First-principles data

Ga2AlN2P (P3m1) / PET-OMat-S (machine-learned potential) / energy of formation: -0.47 eV/atom
Sr2PbO4 (strontium orthoplumbate) (Cmce) / B3PW91 / computed band gap: 2.95 eV; vs experimental value: Sr2PbO4 (Pbam): optical gap 1.75 eV (roughly, at room temperature, by diffuse reflectance, on a powder)
ZnPtSn (F-43m) / GGA-PBEsol / density of states within about 0.2 eV of the Fermi level: 0.377 states/eV per atom / mean Fermi velocity: 10.95 10⁵ m/s / shear modulus (Hill average): 23.83 GPa / Young's modulus (Hill average): 67.09 GPa / elastic constant C11: 145.2 GPa / elastic constant C12: 109.4 GPa
C6H12Bi2O8 (P-1) / rVV10 / energy of formation: -0.57 eV/atom
Mn3Ge (P6_3/mmc) / r2SCAN+SOC / density of states within about 0.2 eV of the Fermi level: 0.787 states/eV per atom / largest spin moment on one atom: 1.894 μB / largest orbital moment on one atom, in size: 0.016 μB; vs experimental value: ordered moment 2.4 μB (D0_19, for Mn, 77 K, composition Mn3.4Ge)
WAs2 (C2/m), +0.8% biaxial strain in the (001) plane / r²SCAN / longest distance from As to its first shell of neighbours: 2.984 Å / strain normal to the (001) plane: -0.529 %
MgBeMn2Te4 (Cm), under uniaxial strain of +1.5% in the [010] direction / HSE / computed band gap: 2.62 eV
ordered HfS1.5Se0.5, two-dimensional crystal / GGA-PBEsol / computed smallest direct gap: 0.813 eV